Crystal; Symmetry; Case; Functional; Result; expt.
SnGeSi4N8; Pm; under biaxial strain of +1.5% in the (001) plane; GGA-PBE; "cell parameter a 8.065 Å; b-axis lattice constant 3.085 Å; lattice constant c 7.909 Å; density 4.061 g/cm³; nearest-neighbor distance averaged over all atoms 1.783 Å; distance from silicon to the closest atom in its first coordination shell 1.730 Å"; -
CdBiO2Cl; P2_1/m; -; PBE+D3(BJ); "cell parameter a 6.092 Å; b-axis lattice constant 4.198 Å; lattice constant c 7.605 Å; density 6.759 g/cm³; nearest-neighbor distance averaged over all atoms 2.260 Å; conventional unit-cell parameter β 100.8 °"; a = 7.588, b = 4.14, c = 6.059 Å (293 K, powder X-ray diffraction, on the paper's own axes)
RhIrO4; Pmn2_1; -; GGA-PBEsol; "cell parameter a 3.125 Å; b-axis lattice constant 8.947 Å; lattice constant c 4.479 Å; density 9.525 g/cm³; nearest-neighbor distance averaged over all atoms 1.943 Å; distance from rhodium to the closest atom in its first coordination shell 1.935 Å"; -
In8N7As; Cm; -; GGA-PBE; "cell parameter a 24.86 Å; b-axis lattice constant 3.628 Å; lattice constant c 6.403 Å; density 6.493 g/cm³; nearest-neighbor distance averaged over all atoms 2.213 Å; conventional unit-cell parameter β 104.8 °"; -
MoReS4; P-6m2; -; PBE+D3(BJ); "cell parameter a 3.142 Å; lattice constant c 11.94 Å; density 6.676 g/cm³; nearest-neighbor distance averaged over all atoms 2.398 Å"; -
InBP2; R3m; -; GGA-PBE; "cell parameter a 3.681 Å; lattice constant c 18.91 Å; density 4.210 g/cm³; nearest-neighbor distance averaged over all atoms 2.136 Å; distance from indium to the closest atom in its first coordination shell 2.449 Å; longest In–neighbour distance in the first coordination sphere 2.541 Å"; -
Zr8Mo4CN3; P-3m1; -; r²SCAN; "cell parameter a 3.185 Å; lattice constant c 29.27 Å; density 7.538 g/cm³; nearest-neighbor distance averaged over all atoms 2.448 Å"; -
Ti2TaNi2Al11; P4mm; -; GGA-PBE; "cell parameter a 3.900 Å; lattice constant c 15.87 Å; density 4.754 g/cm³; nearest-neighbor distance averaged over all atoms 2.701 Å; distance from nickel to the closest atom in its first coordination shell 2.589 Å; longest Ni–neighbour distance in the first coordination sphere 2.888 Å"; -
β-Sn3N4; -; under biaxial strain of -2% in the (0001) plane; r²SCAN; "cell parameter a 8.680 Å; lattice constant c 3.481 Å; density 6.027 g/cm³; nearest-neighbor distance averaged over all atoms 2.017 Å; distance from nitrogen to the closest atom in its first coordination shell 2.006 Å; longest N–neighbour distance in the first coordination sphere 2.047 Å"; unstrained Sn3N4 (γ, spinel, Fd-3m): density 7.42 g/cm³
CoNiSi4; P4/mmm; -; GGA-PBEsol; "cell parameter a 3.774 Å; lattice constant c 5.324 Å; density 5.035 g/cm³; nearest-neighbor distance averaged over all atoms 2.301 Å; distance from cobalt to the closest atom in its first coordination shell 2.297 Å; longest Co–neighbour distance in the first coordination sphere 2.297 Å"; -
TaNb2N3; Pmn2_1; -; r²SCAN; "cell parameter a 2.948 Å; b-axis lattice constant 8.643 Å; lattice constant c 5.108 Å; density 10.43 g/cm³; nearest-neighbor distance averaged over all atoms 2.223 Å; distance from niobium to the closest atom in its first coordination shell 2.225 Å"; -
TiPtSe2Te2; P3m1; under biaxial strain of +0.75% in the (0001) plane; PBE+D3(BJ); "cell parameter a 3.809 Å; lattice constant c 22.05 Å; density 7.864 g/cm³; nearest-neighbor distance averaged over all atoms 2.619 Å; distance from titanium to the closest atom in its first coordination shell 2.572 Å; longest Ti–neighbour distance in the first coordination sphere 2.808 Å"; -
WMoSe3Te; P3m1; uniaxially strained by -2.25% along [1-100]; PBE+D3(BJ); "cell parameter a 3.281 Å; lattice constant c 13.03 Å; density 8.692 g/cm³; nearest-neighbor distance averaged over all atoms 2.551 Å; distance from tungsten to the closest atom in its first coordination shell 2.522 Å; longest W–neighbour distance in the first coordination sphere 2.713 Å"; -
Ge3Si5C4; Pm; under biaxial strain of -1.6% in the (100) plane; r²SCAN; "cell parameter a 4.936 Å; b-axis lattice constant 2.953 Å; lattice constant c 11.00 Å; density 4.213 g/cm³; nearest-neighbor distance averaged over all atoms 1.920 Å; distance from silicon to the closest atom in its first coordination shell 1.829 Å"; -
Hf3N2O3; Cmcm; uniaxially strained by +0.75% along [001]; r²SCAN; "cell parameter a 4.012 Å; b-axis lattice constant 10.45 Å; lattice constant c 10.56 Å; density 9.169 g/cm³; nearest-neighbor distance averaged over all atoms 2.078 Å; distance from oxygen to the closest atom in its first coordination shell 2.056 Å"; -
YCoGa5; P4/mmm; -; GGA-PBE; "cell parameter a 4.229 Å; lattice constant c 6.834 Å; density 6.747 g/cm³; nearest-neighbor distance averaged over all atoms 2.623 Å"; a = 4.218, c = 6.805 Å (HoCoGa5 type)
parkerite-type Pd3Bi2Se2; -; under biaxial strain of +3% in the (010) plane; GGA-PBEsol; "cell parameter a 12.05 Å; b-axis lattice constant 8.175 Å; lattice constant c 8.638 Å; density 9.636 g/cm³; nearest-neighbor distance averaged over all atoms 2.567 Å; distance from bismuth to the closest atom in its first coordination shell 2.805 Å"; Pd3Bi2Se2 (C2/m): a = 11.748, b = 8.433, c = 8.422 Å (293 K, X-ray powder diffraction, on the paper's own axes)
tetragonal BaO2; I4/mmm; -; GGA-PBEsol; "cell parameter a 3.773 Å; lattice constant c 6.752 Å; density 5.849 g/cm³; nearest-neighbor distance averaged over all atoms 1.864 Å; distance from oxygen to the closest atom in its first coordination shell 1.478 Å; longest O–neighbour distance in the first coordination sphere 1.478 Å"; a = 5.384 Å (CaC2 type, larger face-centred tetragonal cell), density 5.43 g/cm³ (tetragonal)
FeCo2Te4; C2/m; at 5 GPa; GGA-PBE; "cell parameter a 12.19 Å; b-axis lattice constant 3.817 Å; lattice constant c 6.541 Å; density 8.662 g/cm³; nearest-neighbor distance averaged over all atoms 2.521 Å; distance from tellurium to the closest atom in its first coordination shell 2.502 Å"; -
Ta2Si3C5; P3m1; -; GGA-PBE; "cell parameter a 3.198 Å; lattice constant c 13.56 Å; density 6.998 g/cm³; nearest-neighbor distance averaged over all atoms 1.959 Å; distance from tantalum to the closest atom in its first coordination shell 2.037 Å; longest Ta–neighbour distance in the first coordination sphere 2.169 Å"; -
Eu2SeTe; R-3m; under biaxial strain of +1.6% in the (0001) plane; GGA-PBE; "cell parameter a 4.522 Å; lattice constant c 21.63 Å; density 6.641 g/cm³; nearest-neighbor distance averaged over all atoms 3.139 Å; distance from tellurium to the closest atom in its first coordination shell 3.244 Å; longest Te–neighbour distance in the first coordination sphere 3.244 Å"; -
CrFe3P2; Pm; -; GGA-PBE; "cell parameter a 5.765 Å; b-axis lattice constant 3.497 Å; lattice constant c 9.890 Å; conventional unit-cell parameter β 90.20 °"; -
SbTaS2Se2; P-6m2; uniaxially strained by -0.5% along [11-20]; PBE+D3(BJ); "cell parameter a 3.487 Å; lattice constant c 12.43 Å; density 6.678 g/cm³; nearest-neighbor distance averaged over all atoms 2.627 Å; distance from sulfur to the closest atom in its first coordination shell 2.647 Å; longest S–neighbour distance in the first coordination sphere 2.652 Å"; -
wurtzite MgTe; -; under biaxial strain of -3% in the (0001) plane; GGA-PBEsol; "cell parameter a 4.425 Å; lattice constant c 7.617 Å; density 3.905 g/cm³; nearest-neighbor distance averaged over all atoms 2.754 Å; distance from magnesium to the closest atom in its first coordination shell 2.754 Å; longest Mg–neighbour distance in the first coordination sphere 2.781 Å"; "unstrained MgTe (P63mc): a = 4.54, c = 7.395 Å; unstrained MgTe (wurtzite, P63mc): density 3.85 g/cm³"
AgIn3; I4/mmm; under biaxial strain of -2% in the (001) plane; GGA-PBEsol; "cell parameter a 4.410 Å; lattice constant c 9.032 Å; density 8.552 g/cm³; nearest-neighbor distance averaged over all atoms 3.118 Å; distance from silver to the closest atom in its first coordination shell 3.118 Å; longest Ag–neighbour distance in the first coordination sphere 3.156 Å"; -
In7AlP7As; Pm; under biaxial strain of +0.5% in the (001) plane; r²SCAN; "cell parameter a 7.230 Å; b-axis lattice constant 4.174 Å; lattice constant c 13.74 Å; density 4.566 g/cm³; nearest-neighbor distance averaged over all atoms 2.515 Å; distance from indium to the closest atom in its first coordination shell 2.535 Å"; -
BO2N; -; two-dimensional structure, uniaxial ΔL/L0 = -1% along the in-plane direction orthogonal to a shortest lattice vector; GGA-PBEsol; "cell parameter a 2.334 Å; b-axis lattice constant 2.722 Å; nearest-neighbor distance averaged over all atoms 1.434 Å; geometric thickness (center to center of the outermost atoms) 2.623 Å; distance from oxygen to the closest atom in its first coordination shell 1.371 Å; longest O–neighbour distance in the first coordination sphere 1.497 Å"; -
CaAgAs; P6_3/mmc; -; r²SCAN; "cell parameter a 4.460 Å; lattice constant c 7.796 Å; density 5.511 g/cm³; nearest-neighbor distance averaged over all atoms 2.793 Å; distance from arsenic to the closest atom in its first coordination shell 2.575 Å; longest As–neighbour distance in the first coordination sphere 2.575 Å"; -
Li4MgZnSiGeO8; Pm; under 6 GPa; GGA-PBEsol; "cell parameter a 4.854 Å; b-axis lattice constant 6.117 Å; lattice constant c 5.308 Å; density 3.647 g/cm³; nearest-neighbor distance averaged over all atoms 1.773 Å; distance from germanium to the closest atom in its first coordination shell 1.748 Å"; -
CdGeAs2; Aem2; -0.8% biaxial strain in the (100) plane; r²SCAN; "cell parameter a 8.480 Å; b-axis lattice constant 8.315 Å; lattice constant c 11.46 Å; density 5.503 g/cm³; nearest-neighbor distance averaged over all atoms 2.464 Å; distance from cadmium to the closest atom in its first coordination shell 2.588 Å"; unstrained CdGeAs2 (chalcopyrite, I-42d): density 5.6 g/cm³ (298 K, crystalline)
LiBaP; P-62m; under biaxial strain of +1.6% in the (0001) plane; GGA-PBEsol; "cell parameter a 7.674 Å; lattice constant c 4.469 Å; density 3.831 g/cm³; nearest-neighbor distance averaged over all atoms 3.010 Å; distance from lithium to the closest atom in its first coordination shell 2.854 Å; longest Li–neighbour distance in the first coordination sphere 3.568 Å"; -
W2MoReS8; P3m1; under 4 GPa; PBE+D3(BJ); "cell parameter a 3.109 Å; lattice constant c 23.23 Å; density 7.737 g/cm³; nearest-neighbor distance averaged over all atoms 2.391 Å; distance from molybdenum to the closest atom in its first coordination shell 2.386 Å; longest Mo–neighbour distance in the first coordination sphere 2.388 Å"; -